DFT results

We ran DFT (r2SCAN) on HfZr₂₇Te₂₆ (space group Amm2) and found that its elastic shear modulus is 55 GPa and its Young modulus is 139 GPa.
We ran DFT-PBEsol on Sc₃P₂S (space group Immm) and found that its elastic shear modulus is 73 GPa and its Young modulus is 179 GPa.
When lithium metaborate (LiBO₂) (space group I4̄2d) is calculated with DFT (r2SCAN), the elastic shear modulus is 121 GPa and the Young modulus is 294 GPa.
We ran DFT (r2SCAN) on MnCdSb (space group P4/nmm) and found that its elastic shear modulus is 24 GPa and its Young modulus is 63 GPa.
Measurements on Ta (Im-3m) find a shear modulus of 70 GPa. Measurements on Ta (P42/mnm) find a Young's modulus of 188 GPa (film, nanoindentation). When tetragonal tantalum (space group P4₂/mnm) is calculated with DFT (r2SCAN), the elastic shear modulus is 65 GPa and the Young modulus is 178 GPa.
When CuCdAlTe₃ (space group Cm) is calculated with r2SCAN+rVV10, the elastic shear modulus is 21 GPa and the Young modulus is 56 GPa.
When cubic Laves phase yttrium dialuminide is calculated with DFT (r2SCAN), the elastic shear modulus is 68 GPa and the Young modulus is 162 GPa.
When CsMn₄Cl₉ (space group I4₁/a) is calculated with r2SCAN+U+rVV10, the elastic shear modulus is 12 GPa and the Young modulus is 31 GPa.
We ran DFT (r2SCAN) on lead dioxide (PbO₂) (space group Pnma) and found that its elastic shear modulus is 41 GPa and its Young modulus is 110 GPa.
We ran DFT (r2SCAN) on ZnRuO₄ (space group P2/c) and found that its elastic shear modulus is 62 GPa and its Young modulus is 164 GPa.
We ran DFT (r2SCAN) on AgGe12Si16As3 (space group P1) and found that its elastic shear modulus is 55 GPa and its Young modulus is 134 GPa.
We ran r2SCAN+rVV10 on GeI₂Cl (space group C2/m) and found that its elastic shear modulus is 5 GPa and its Young modulus is 13 GPa.
When Na2CaSi4 (space group R-3m) is calculated with DFT (r2SCAN), the elastic shear modulus is 18 GPa and the Young modulus is 45 GPa.
We ran r2SCAN+rVV10 on ZnInAlS4 (space group I-4) and found that its elastic shear modulus is 25 GPa and its Young modulus is 64 GPa.
We ran DFT (r2SCAN) on Mn2Fe3Al4 (space group I4/mmm) and found that its elastic shear modulus is 74 GPa and its Young modulus is 185 GPa.
We ran DFT (r2SCAN) on ScIn₃S₆ (space group I4₁/amd) and found that its elastic shear modulus is 23 GPa and its Young modulus is 61 GPa.